DFT results

Crystal; Symmetry; Case; Method; Volume [Å³/atom]; experiment
Sr₂GaPaO₆; #14; ISPIN = 1; r2SCAN; 13.8; -
LiNiVO₄; #13; -; r2SCAN+U; 9.8; -
Ir₅Ge₃; #166; -; r2SCAN; 15.5; -
Ti₁₈O₁₇N₁₃; #38; -; r2SCAN; 11.4; -
Sc₁₅WRu₈OsPt₇; #160; -; r2SCAN; 16.7; -
Ba₃MgIr₂; #63; -; r2SCAN+rVV10; 33.1; -
LiNbO3-type MgTiO₃; -; -; r2SCAN; 10.2; MgTiO3 (R-3): volume = 10.25 Å³/atom (diffraction)
Bi₆Zr₅Se₁₆; #12; -; rev-vdW-DF2; 26.3; -